Calculations on Ti2VSi3 (Amm2) (+1% biaxial strain in the (010) plane) with LDA (VWN) yield a calculated band gap E_g of 0.00 eV.

Calculations on SnNS3 (R-3) with r²SCAN+rVV10 yield a calculated band gap E_g of 0.00 eV.

With r²SCAN+D3(BJ), we obtain for C14H16Cl2N2O6 (P-1) ((100)-plane biaxial strain: -2.4%) a calculated band gap E_g of 1.64 eV.

With GGA-PBEsol, we obtain for SnRh6Mo (P4/mmm) a calculated band gap E_g of 0.00 eV.

Calculations on Pb4MgS4Se (R3m) with GGA-PBEsol yield a calculated band gap E_g of 0.21 eV.

Calculations on Al6IrLa (P4/mmm) with LDA yield a calculated band gap E_g of 0.00 eV.

Calculations on As4Se2S3 (C2/c) with r²SCAN+rVV10 yield a calculated band gap E_g of 0.87 eV.

With r²SCAN+rVV10, we obtain for Fe3S4 (iron(II,III) sulfide) (C2/m) (at the lattice parameters of Fe3Se4) a calculated band gap E_g of 0.00 eV.

Calculations on ZrV2SeS5 (Cm) with HSE12 yield a calculated band gap E_g of 0.00 eV.

With HSE, we obtain for Mn2Co3NiAu2N (Fmm2) (-0.75% biaxial strain in the (001) plane) a calculated band gap E_g of 0.00 eV.

Calculations on AlLaBaO4 (Imma) with HSE yield a calculated band gap E_g of 3.51 eV.

Calculations on CdZnCs4Sb2H2 (Pm) (ε_[001] = -0.5%, uniaxial) with PBEsol0 yield a calculated band gap E_g of 2.54 eV.

Calculations on Al5Pt2Ir3 (P4/mmm) (biaxially strained by +2% in the (001) plane, cell otherwise fixed) with r²SCAN yield a calculated band gap E_g of 0.00 eV.

Calculations on Ti2Co5NiAl4 (I4/mmm) (+0.5% uniaxial strain along [001]) with BLYP yield a calculated band gap E_g of 0.00 eV.

With GW (G0W0@r²SCAN), we obtain for AlGaPAs (Pmm2) ((001)-plane biaxial strain: -2%) a calculated band gap E_g of 1.78 eV.

Calculations on B2ClBr5 (Pm) with LDA yield a calculated band gap E_g of 3.62 eV.

With PBEsol+DMFT, we obtain for Ca2CuO3 (dicalcium cuprate) (Immm) (at 15 GPa) a calculated band gap E_g of 0.00 eV. As measured, Ca2CuO3 (Immm) at ambient pressure has a band gap of 1.7 eV (electron spectroscopy).

Calculations on Ba3SrO4 (Cmmm) with revM11 yield a calculated band gap E_g of 8.61 eV.

With DD-PBE0, we obtain for Cu2CdI4 (I-42m) a calculated band gap E_g of 2.73 eV.

Calculations on As2S3 (arsenic trisulfide) (Pnma) with HSE06+D3(BJ) yield a calculated band gap E_g of 1.82 eV. When As2S3 (amorphous) is measured, the optical gap is 2.32 eV (298 K, Tauc gap).

Calculations on Ba4O2TeSe (Amm2) (at the lattice parameters of Sr4O2TeSe) with HSE yield a calculated band gap E_g of 2.42 eV.

Calculations on BeSe2 (Pnnm) with SCAN yield a calculated band gap E_g of 0.67 eV.

With LDA, we obtain for Cr3Ta2 (I4/mmm) a calculated band gap E_g of 0.00 eV.

Calculations on ScTiSnN (P-3m1) with TPSS yield a calculated band gap E_g of 0.00 eV.

With SCAN0, we obtain for BaMgF4 (barium magnesium fluoride) (Cmcm) (uniaxial strain ∥ [010]: +3%, transverse dimensions constant) a calculated band gap E_g of 10.16 eV. In the lab, unstrained BaMgF4 (Cmc21) shows an optical gap of 9.5 eV (absorption onset from transmission and excitation spectra).

With HSE03, we obtain for SnCrSrBaO6 (F-43m) a calculated band gap E_g of 0.00 eV.

With r²SCAN+D3(BJ), we obtain for C28H32ZnO9 (C2) (at the lattice parameters of C28H32CdO9) a calculated band gap E_g of 3.01 eV.

Calculations on La6GeTe3S2 (C2/m) with HSE yield a calculated band gap E_g of 0.00 eV.

With r²SCAN-L, we obtain for LuGaSn2 (P4/nmm) a calculated band gap E_g of 0.00 eV.

With HSE, we obtain for Mg3P2O8 (Cmce) (at the lattice parameters of Mg3V2O8) a calculated band gap E_g of 6.01 eV.

With GGA-PBEsol, we obtain for Ga2Ni4La3 (C2/m) (biaxially strained by +1.6% in the (100) plane, cell otherwise fixed) a calculated band gap E_g of 0.00 eV.

With HSE06+D3(BJ), we obtain for Te3As4 (R-3m) (+3% uniaxial strain along [0001]) a calculated band gap E_g of 0.00 eV.